Within r2SCAN, Ca2 F2 S1 (P-3m1) (at 300 K) is found to have a median free path (heat carriers) of 13 nm, a median speed (heat carriers) of 3.5 km/s and a median lifetime (heat carriers) of 3.4 ps.

Bi6 O16 P2 Zr1 (C2) was studied in HSE06, where its electronic permittivity equals 4.45, its refractive index equals 2.11, its birefringence equals 0.119, its reflectance below the gap equals 0.127 and its electronic polarisability equals 45.6 Å³ per formula unit.

olivine-type NaGdGeO4 was studied in r2SCAN and HSE06, where its electronic permittivity equals 3.00, its ionic permittivity equals 5.74, its refractive index equals 1.73, its birefringence equals 0.045, its reflectance below the gap equals 0.072 and its electronic polarisability equals 9.52 Å³ per formula unit.

AgRhS2 (P21/m) was studied in r2SCAN, where its rms displacement along one axis at 0 K (Ag) equals 0.054 Å, its rms displacement along one axis at 0 K (Rh) equals 0.032 Å and its rms displacement along one axis at 0 K (S) equals 0.044 Å.

Within r2SCAN, Mg2 N3 Ta1 (Cmc21) is found to have a powder d of 4.00 pm/V, a largest d with pump and harmonic polarised alike of 8.37 pm/V and a Miller ratio of 0.068 pm/V.

Within r2SCAN, Ba1 O7 U2 (I41/amd) is found to have a nearest neighbours (U–O) of 1.87 Å and a nearest neighbours (Ba–O) of 2.89 Å.

Y2(CO3)2(C2O4)·2H2O (Cmcm) was studied in r2SCAN+rVV10, where its largest Pockels coefficient equals 0.00 pm/V, its largest n3r equals 0.00 pm/V and its largest n3r over the permittivity along the field equals 0.00 pm/V.

InSbSe (Pm) (at 300 K) was studied in r2SCAN+rVV10, where its median speed (heat carriers along the best direction) equals 1.2 km/s and its median lifetime (heat carriers along the best direction) equals 26 ps.

Holes in M'-YTaO4 (P2/c) was studied in r2SCAN + spin-orbit coupling, where its Seebeck coefficient at 900 K (doping 1e+18 per cm³) equals 815 μV/K, its Seebeck coefficient at 900 K (doping 1e+19 per cm³) equals 616 μV/K, its Seebeck coefficient at 900 K (doping 1e+20 per cm³) equals 420 μV/K and its Seebeck coefficient at 900 K (doping 1e+21 per cm³) equals 237 μV/K.

Conduction electrons in C8H8Cl2N4Zn (Ccce) was studied in HSE06 + spin-orbit coupling, where its Seebeck coefficient at 300 K (doping 1e+18 per cm³) equals -643 μV/K, its Seebeck coefficient at 300 K (doping 1e+19 per cm³) equals -445 μV/K, its Seebeck coefficient at 300 K (doping 1e+20 per cm³) equals -252 μV/K and its Seebeck coefficient at 300 K (doping 1e+21 per cm³) equals -90 μV/K.

Within r2SCAN, the XPS O 1s signal of YAP (YAlO3) (reference: IrO2, in space group 136) is found to have a binding energy from the valence band top of 528.07 eV, a binding energy shift of -1.93 eV, an initial state part of the shift of -4.05 eV and a screening part of the shift of 2.13 eV.

In the lab, ZnWO4 (P2/c) shows a thermal conductivity of 4.54 W/(m K) (along c, 300 K, steady-state longitudinal heat flow). Within r2SCAN, ZnWO4 (P2/c) (at 300 K) is found to have a lattice thermal conductivity of 4.4 W/(m K), an isotopically pure lattice thermal conductivity of 4.4 W/(m K), a lattice thermal conductivity in 100 nm grains of 3.5 W/(m K), a lattice thermal diffusivity of 1.5 mm²/s, an isochoric heat capacity of 2.83 MJ/(m³ K) and a heat capacity weighted anharmonic linewidth percent of frequency of 2.5.

ramsdellite MnO2 (Pnma) (at 600 K) was studied in r2SCAN+U, where its median speed (heat carriers along the worst direction) equals 2.8 km/s and its median lifetime (heat carriers along the worst direction) equals 12 ps.

Within r2SCAN+rVV10 and r2SCAN, ZnIn2Te2S2 (P1) is found to have a largest shear thickness coupling k2 of 2.5 %, a largest clamped film e31f of 0.23 C/m² and a largest harvesting figure of 0.52 GPa.

ordered CuAlTe1.5S0.5 (C2) was studied in r2SCAN+rVV10 and r2SCAN, where its strongest Raman line equals 226 cm-1, its strongest Raman line percent of area equals 37, its strongest Raman line efficiency equals 2100 ×10⁻⁹ per cm per sr, its total Raman efficiency equals 5700 ×10⁻⁹ per cm per sr and its mean electronic permittivity equals 8.09.

Within r2SCAN, CuTaS3 (Pnma) (at 300 K) is found to have a lattice thermal conductivity of 7.6 W/(m K), an isotopically pure lattice thermal conductivity of 7.7 W/(m K), a lattice thermal conductivity in 100 nm grains of 3.8 W/(m K), a lattice thermal diffusivity of 4.1 mm²/s, an isochoric heat capacity of 1.86 MJ/(m³ K) and a heat capacity weighted anharmonic linewidth percent of frequency of 1.8.

kukharenkoite-(La) (Ba2La(CO3)3F) was studied in r2SCAN, where its rms displacement along one axis at 298 K (Ba) equals 0.091 Å, its rms displacement along one axis at 298 K (La) equals 0.077 Å, its rms displacement along one axis at 298 K (C) equals 0.088 Å, its rms displacement along one axis at 298 K (O) equals 0.111 Å and its rms displacement along one axis at 298 K (F) equals 0.116 Å.

Within r2SCAN, YbPdIn (P-62m) is found to have a calculated band gap with spin-orbit coupling of 0.00 eV.

Conduction electrons in NASICON-type KSn2(PO4)3 was studied in r2SCAN + spin-orbit coupling, where its Seebeck coefficient at 900 K (doping 1e+18 per cm³) equals -558 μV/K, its Seebeck coefficient at 900 K (doping 1e+19 per cm³) equals -361 μV/K and its Seebeck coefficient at 900 K (doping 1e+20 per cm³) equals -175 μV/K.

Within r2SCAN, α-Dy2S3 (at 300 K) is found to have a lattice thermal conductivity of 3.5 W/(m K), an isotopically pure lattice thermal conductivity of 3.5 W/(m K), a lattice thermal conductivity in 100 nm grains of 2.5 W/(m K), a lattice thermal diffusivity of 1.9 mm²/s, an isochoric heat capacity of 1.78 MJ/(m³ K) and a heat capacity weighted anharmonic linewidth percent of frequency of 1.8.

Cu1 Mg1 O4 V1 (Cmcm) was studied in r2SCAN, where its electronic permittivity equals 5.44, its ionic permittivity equals 6.85, its refractive index equals 2.33, its birefringence equals 0.730, its reflectance below the gap equals 0.160 and its electronic polarisability equals 10.9 Å³ per formula unit.

Conduction electrons in Ag1 Cu1 In2 S4 (I-42m) was studied in HSE06 + spin-orbit coupling, where its Seebeck coefficient at 600 K (doping 1e+18 per cm³) equals -345 μV/K, its Seebeck coefficient at 600 K (doping 1e+19 per cm³) equals -164 μV/K and its Seebeck coefficient at 600 K (doping 1e+20 per cm³) equals -53 μV/K.

Within r2SCAN+U, spessartine garnet Mn3Al2Si3O12 is found to have a vibrational free energy (50 K) of 86 meV/atom, a vibrational free energy (100 K) of 85 meV/atom, a vibrational free energy (200 K) of 79 meV/atom, a vibrational free energy (298 K) of 67 meV/atom, a vibrational free energy (600 K) of -2 meV/atom and a vibrational free energy (1000 K) of -146 meV/atom.

Within r2SCAN, ordered Mg0.5Zn0.5Se (P3m1) is found to have a refractive indices for light polarised (across c) of 2.297 and a refractive indices for light polarised (along c) of 2.272.